DFT results

Q: What does HISS give for MnP-type NiSi (uniaxial strain ε = +2.25% along [010])?
A: The calculated band gap is 0.00 eV.
When unstrained NiSi (Pnma) is measured, the band gap is 0 eV (metallic, no gap).

Task: estimate the vdW-DF-cx result for Li₄HCl₂Br (space group P2/m).
Answer: ΔH_f -1.63 eV/atom

Q: What does LDA give for high-temperature tetragonal NbPO₅ (remark: doubtful: it includes the strain energy of another functional's geometry)?
A: The ΔH_f is -2.86 eV/atom.

Q: What does PBEsol on HSE06 bands+SOC give for GaBP₂ (space group R3m) (uniaxial strain ε = +1.5% along [11̄00])?
A: The direction-averaged μ_e at 300 K is 530.0 cm² V⁻¹ s⁻¹, the electron mobility parallel to the applied stress at 300 K is 613.5 cm² V⁻¹ s⁻¹, the mean electron mobility transverse to the applied stress at 300 K is 488.3 cm² V⁻¹ s⁻¹, the orientation-averaged mobility of holes at 300 K is 769.1 cm² V⁻¹ s⁻¹ and the 300 K mobility of holes in the loading direction is 556.7 cm² V⁻¹ s⁻¹.

Q: What does MACE-MPA-0 (machine-learned potential) give for TiMoP2 (space group P-3m1)?
A: The lowest zone-centre optic mode frequency (negative when imaginary) is 192.7 1/cm.

Task: estimate the r²SCAN+SOC result for CuRh2Pt (space group I4/mmm) (on the lattice of IrRh2Pt).
Answer: calculated band gap 0.00 eV

Q: What does PBEsol give for In₂GaAlP₄ (space group Cm) (remark: doubtful)?
A: The mean high-frequency relative permittivity is 10.27 and the orientationally averaged refractive index in the long-wavelength limit is 3.204.

Task: estimate the r2SCAN result for Ru₂Si₃ (space group I4/mmm) (fixed Ru₂Al₃ cell).
Answer: mean nearest-neighbour (NN) spacing 2.516 Å and average distance from the Si site to its 14 nearest neighbors 2.765 Å

Task: estimate the AM05 result for RuRhGaGe (space group F4̄3m).
Answer: ΔH_f -0.48 eV/atom

Q: What does r2SCAN give for Cs₃KPt₂H₄ (space group P4̄m2)?
A: The cell volume per atom is 29.0 Å³ per atom.

Q: What does PBEsol give for YCuSSe (space group Cmm2)?
A: The cell volume per atom is 21.1 Å³ per atom.

Task: estimate the PET-OMat-S+D3(BJ) (machine-learned potential) result for Ca₃SSe₂ (space group P3̄m1).
Answer: B_0 54 GPa

Task: estimate the PET-MAD-S 1.6 (machine-learned potential) result for CsRbCu₂BrCl₃ (space group Cm).
Answer: G_VRH 8.76 GPa, VRH-averaged elastic modulus E 23.48 GPa, Poisson's ratio (Voigt–Reuss–Hill average) 0.340, longitudinal acoustic velocity (polycrystalline average) 3.044 km/s, isotropic aggregate V_S 1.500 km/s and Debye temperature (elastic) 164.4 K

Task: estimate the r2SCAN result for HfRu2Ge (space group P4/mmm) (on the lattice of TiRu2Ge).
Answer: mean nearest-neighbour (NN) spacing 2.621 Å and average distance from the Hf site to its 8 nearest neighbors 2.621 Å

Task: estimate the r2SCAN result for zinc-blende AlAs (+2% biaxial strain in (111), no Poisson relaxation) (remark: without LO-TO splitting).
Answer: ω_max(Γ) 346 1/cm
Measurements on unstrained AlAs (zinc blende, F-43m) find a highest zone-centre phonon of 363 cm⁻¹ (Raman).

Task: estimate the PBEsol result for In₂S (space group Cmcm).
Answer: lowest zone-centre optic mode frequency (negative when imaginary) 27.07 1/cm